Simulation summary

BeTe (F-43m), +0.75% shear strain between [110] and [001] by r²SCAN → calculated bandgap energy 2.34 eV [observed: unstrained BeTe (F-43m): band gap 2.8 eV (indirect)]
antiperovskite Mn4N (Pm-3m), at 6 GPa by PBEsol+DMFT → calculated bandgap energy 0.00 eV
As2Sb2S3 (R-3m) by HSE06+D3(BJ) → calculated bandgap energy 0.00 eV
Pd2AuIn (P4/mmm) by AM05 → calculated bandgap energy 0.00 eV
D019 Ti3In (P63/mmc) by HSE12s → calculated bandgap energy 0.00 eV
IrTaO4 (I41md) by HSE06 → calculated bandgap energy 2.51 eV
M-YTaO4 (C2/c) by HSE03 → calculated bandgap energy 5.47 eV [observed: band gap 5.0 eV (transmittance)]
Ba2TlInBr5Cl (P1) by DD-RSH-CAM → calculated bandgap energy 5.40 eV
Sr4SnPbO8 (C2/m) by r²SCAN → calculated bandgap energy 2.58 eV
MoPdNi2Ge2 (P4mm) by TPSS → calculated bandgap energy 0.00 eV
Ca6S5Se (C2/m) by HISS → calculated bandgap energy 3.80 eV
CeY3Ag2 (P4/mmm) by HSE12s → calculated bandgap energy 0.00 eV
Mo2Si3C5 (R3m), -0.5% uniaxial strain along [0001] by vdW-DF3-opt1 → calculated bandgap energy 0.00 eV
Ga3PNSb (Cm) by HSE06 → calculated bandgap energy 0.00 eV
Y2SSe2 (C2/m), on the lattice of Sc2SSe2 by DD-RSH-CAM → calculated bandgap energy 1.44 eV
Ag4CuGaAs (P4/mmm) by HISS+SOC (remark: doubtful: it relaxed to a cell whose proportions differ from the given one's by over 8%) → calculated bandgap energy 0.00 eV
LaZn3 (P63/mmc), on the lattice of LaAl3 by HSE06 → calculated bandgap energy 0.00 eV
Ag2ZrCl6 (R-3), +2% biaxial strain in the (0001) plane, other dimensions held by r2SCAN+D3(BJ) → calculated bandgap energy 2.96 eV
Al5P2As2Sb (R3m) by GGA-PBEsol → calculated bandgap energy 0.21 eV
rock-salt BaTe, at 2 GPa by BLYP → calculated bandgap energy 1.51 eV
MgCd3HgSeTe4 (Cm) by HSE06 → calculated bandgap energy 1.29 eV
WCu5 (R32), on the lattice of WPt5 by HSE06 → calculated bandgap energy 0.00 eV
Cd6ZnS2Se5 (R3m) by optB88-vdW+U → calculated bandgap energy 0.52 eV
KNaCaSn (F-43m) by GGA-PBEsol → calculated bandgap energy 0.69 eV